Simulation summary

fluorite calcium difluoride | PET-OMAD-S (machine-learned potential) | V/N 13.3 A^3/atom [expt.: volume = 13.59 Å³/atom (diffraction)]
TaNbCN [P3m1] | DFT (PBEsol) | V/N 11.1 A^3/atom